According to PBE+D3(BJ), W2MoS3Se3 (Cm) has a calculated energy band gap of 0.81 eV. According to PBEsol, AlYO₃ (11-20) (P3m1) (film 9.9 angstroms in thickness) has a specific surface energy of -0.06 J m-2. According to PET-MAD-S 1.6 (machine-learned potential), B substituting for C (next to 2 Si and 2 Sn) in Sn4Si4C5Ge3 (Pm) (1 in 10) has a substitution energy E_sub of -0.77 eV. According to PBE, Mg₄Zn₃O₇ (001) (C2/m) (film 13.4 angstroms in thickness) has an electron affinity of 3.74 eV. According to PBEsol, GST-124 (10-11) (R-3m) (film 7.3 angstroms in thickness) has an electron work function of 4.85 eV. According to LDA (VWN)+SOC, the (0001) surface of hcp Ru (P63/mmc) (8.5 Å film) has an average DOS within approximately ±0.2 eV of the Fermi level of 1.194 states/eV per atom. According to PET-OMAD-S (machine-learned potential), AuIn₂Sn₂ (Fmm2) (remark: doubtful) has a ΔHf of -0.05 eV per atom. At the RPBE+D3 level, Mg2Br3Cl (Cm) (remark: doubtful: it includes the strain energy of another functional's geometry) shows an excess enthalpy over a mechanical mixture of P-3m1 MgBr₂ and P-3m1 MgCl₂ of 6.383 meV per atom. According to PBEsol, the neutral point defect V_Ag in silver iron oxide (R-3m) (supercell of 28 atoms) has an average DOS within approximately ±0.4 eV of the Fermi level of 0.668 states/eV per atom, a spin polarisation of the electronic states near the Fermi level of -86.89 %, a total magnetic moment per cell of 8.155 Bohr magnetons and a highest spin magnetic moment among all atomic sites of 1.067 Bohr magnetons. According to PBE, NiAg₂Al₃ (P4/mmm) has a lattice parameter along the a axis of 2.954 Å and a cell parameter along the c axis of 10.38 Å. According to PBE, the neutral point defect V_Sc in YScInN₃ (Pmmm) (supercell of 24 atoms) has a highest spin magnetic moment among all atomic sites of 0.202 Bohr magnetons. According to PBEsol, TiSi2-type titanium digermanide has a mean atomic volume of 15.5 A^3/atom. When TiGe2 (Fddd) is measured, the volume is 15.97 Å³/atom (diffraction). According to PBEsol, the neutral point defect V_Sn (site 1 of 2) in ordered Sn₀.₇₅Ge₀.₂₅O₂ (Cmmm) (supercell of 48 atoms) has a total magnetic moment per cell of 3.926 Bohr magnetons and a highest spin magnetic moment among all atomic sites of 0.450 Bohr magnetons. At the PBE level, the point defect Na_Hf (next to 6 Hf, 2 Nb and 4 Sc) in ScHf₂Nb (Pmm2) (25% Na substitution) shows a lattice parameter along the a axis of 3.157 Å, a unit-cell edge length b of 4.931 Å, a cell parameter along the c axis of 5.603 Å, an average distance from the impurity site to the 12 nearest atoms of 3.154 Å and a volumetric strain based on volume per atom of 1.165 %. At the vdW-DF2 level, PdPtS₂ (I4₁22) shows a mean atomic volume of 21.2 A^3/atom. According to PBEsol, BeZn₂S₃ (11-20) (P3m1) (film 3.7 angstroms in thickness) has an ionization potential of 6.38 eV. According to LDA, the (001) surface of Sc2InN3 (Immm) (9.6 Å film) has an ionization potential of 4.15 eV. According to PBEsol, Cr₂NCl (11-20) (P3m1) (film 6.3 angstroms in thickness) has an electron work function of 4.65 eV. According to LDA, the neutral point defect V_Zn in ordered Mg₀.₅Zn₀.₅F₂ (Cmmm) (biaxial ε∥ = -2% on (001) ≡ {001}_tet, 24 atoms/cell) has a total magnetic moment per cell of 2 Bohr magnetons and a highest spin magnetic moment among all atomic sites of 0.309 Bohr magnetons. At the PET-OMat-S (machine-learned potential) level, Si₆GeC₅ (Pm) shows a mean atomic volume of 12.5 A^3/atom. At the rev-vdW-DF2 level, a freestanding sheet of GeSb₂SeTe₃ (R3m) (1 monolayer) shows an energy of cleavage of 0.39 J m-2. At the PBE0@PBE level, the point defect Pb_Au in Na₅AuO₂S (P4/mmm) (site fraction 1/4) (remark: doubtful) shows a calculated largest Eg near the Fermi energy of 1.744 eV. According to PBEsol, ordered InAl₀.₅Ga₀.₅O₃ (R3) has a mean atomic volume of 10.6 A^3/atom. At the PBE level, chalcopyrite copper gallium selenide shows a lattice parameter along the a axis of 5.678 Å, a cell parameter along the c axis of 11.27 Å, a ρ of 5.325 g/cm³, a mean nearest-neighbour (NN) spacing of 2.443 Å and a shortest interatomic distance of 2.433 Å. Experiment gives it a = 5.618 Å and a density of 5.56 g/cm³ (chalcopyrite). According to HSE06+D3(BJ), a freestanding sheet of ordered In₀.₅Ga₀.₅S (P6₃mc) (3L) has a calculated energy band gap of 2.04 eV. According to PBE, the (100) surface of WGeSi (I4mm) (6.5 Å film) has an electron work function of 4.83 eV. According to PBE, ordered In₀.₂₅Ga₀.₅Al₀.₂₅Sb₀.₇₅As₀.₂₅ (Cm) has an average distance between Sb and its 4 nearest neighbours of 2.723 Å and an average distance between As and its 4 nearest neighbours of 2.607 Å. At the PBEsol level, the (11-20) surface of ZrTiN2 (P-6m2) (6.1 Å film) shows an average DOS within approximately ±0.2 eV of the Fermi level of 0.591 states/eV per atom. At the PBE level, a (10-10)-oriented film of zirconium mononitride (t ≈ 8 Å, outermost Zr atoms replaced with Hf) shows an average DOS within approximately ±0.2 eV of the Fermi level of 0.389 states/eV per atom. At the HSE06@PBE level, a freestanding sheet of ordered W₀.₅Mo₀.₅SSe (Cm) (1 monolayer) shows a calculated smallest valence-to-conduction band gap at the same k-point of 2.264 eV. In experiments on W0.5Mo0.5SSe (alloy, P63/mmc), the optical gap is 1.74 eV (nanostructure, UV-Vis absorbance). According to SCAN, a freestanding sheet of ordered PtSe₁.₅Te₀.₅ (remark: doubtful) has an electron affinity of 4.52 eV. According to HSE06, the point defect P_C (site 1 of 5) in carborundum (P3m1) (site fraction 1/20) (remark: doubtful) has a total magnetic moment per cell of 0.500 Bohr magnetons and a highest spin magnetic moment among all atomic sites of 0.007 Bohr magnetons.